DFT results

Hg3NiO4 (space group P63mc)
functional: PBE+U
largest spin moment on one atom: 1.920 μB

Ag3CoMn3O8 (space group P-1)
functional: r²SCAN
largest spin moment on one atom: 3.730 μB

6H-Ba3CoIr2O9
functional: PBE+U
largest spin moment on one atom: 2.830 μB

Cr2MgO8Si2 (space group P-3c1)
functional: r²SCAN
largest spin moment on one atom: 2.810 μB

rhombohedral BiFeO3
functional: revPBE
remark: not the ground state
largest spin moment on one atom: 4.007 μB
observed: ordered moment = 4.11 μB (rhombohedrally distorted perovskite, single crystal, for Fe)

B9La7Ni4 (space group C2/m)
functional: PBE
largest spin moment on one atom: 0.000 μB

IKMgNiO6 (space group P312)
functional: HSEsol
largest spin moment on one atom: 1.690 μB

AgF10V3 (space group Fdd2)
functional: r²SCAN
largest spin moment on one atom: 1.920 μB

Mg2MnO8Ta2 (space group C2/c)
functional: PBE+U
largest spin moment on one atom: 4.620 μB

Cd9Fe3Si (space group P63/mmc)
functional: PBE
largest spin moment on one atom: 2.240 μB

MnBi2Se4 (space group C2/m)
functional: PBEsol
largest spin moment on one atom: 4.073 μB
observed: ordered moment = 3.45 μB (single crystal, for Mn, 4.2 K, single-crystal neutron diffraction)

wakefieldite (O4VY)
functional: PBE+U
largest spin moment on one atom: 0.000 μB

MnTe (space group P63/mmc), ε_biax = +2.4% in the (0001) plane
functional: PBEsol
largest spin moment on one atom: 3.941 μB
energy relative to the unstrained cell: 5.914 meV/atom
mean in-plane stress, positive in tension: 1.821 GPa
observed: unstrained MnTe (NiAs type, P63/mmc): ordered moment = 5 μB (for Mn)

Cd2CrP2O9 (space group Cc)
functional: r²SCAN
largest spin moment on one atom: 2.060 μB

BaMn2Sb2 (space group I4/mmm)
functional: HSE06
largest spin moment on one atom: 4.185 μB
observed: ordered moment = 3.83 μB (tetragonal ThCr2Si2-type, single crystal, for Mn, 6 K, single-crystal neutron diffraction)

NbWCo4 (space group F-43m)
functional: PBEsol
remark: doubtful
largest spin moment on one atom: 0.000 μB
spin polarisation near the Fermi level: -10.58 %

cubic perovskite F3KMn (space group Pm-3m)
functional: PBEsol
largest spin moment on one atom: 4.080 μB
observed: ordered moment = 5 μB (perovskite, for Mn)

thortveitite-type As2Cu2O7
functional: HSE06
remark: not the ground state
largest spin moment on one atom: 0.778 μB

BaCoInO4 (space group P212121)
functional: PBE+U
largest spin moment on one atom: 2.980 μB

CdMn3O12V4 (space group C2/m)
functional: r²SCAN
largest spin moment on one atom: 4.350 μB

Co2AlO4 (space group Fd-3m)
functional: r²SCAN
largest spin moment on one atom: 2.829 μB

CoF5Rb3 (space group P4/mbm)
functional: r²SCAN
largest spin moment on one atom: 2.700 μB

CsFeSe2 (space group Immm), AFM, alternating (100) planes
functional: PBE
largest spin moment on one atom: 2.940 μB
energy relative to the ferromagnetic start: -360.4 meV per Fe atom

Na2FeP2O7 (space group P-421m)
functional: r²SCAN
largest spin moment on one atom: 3.610 μB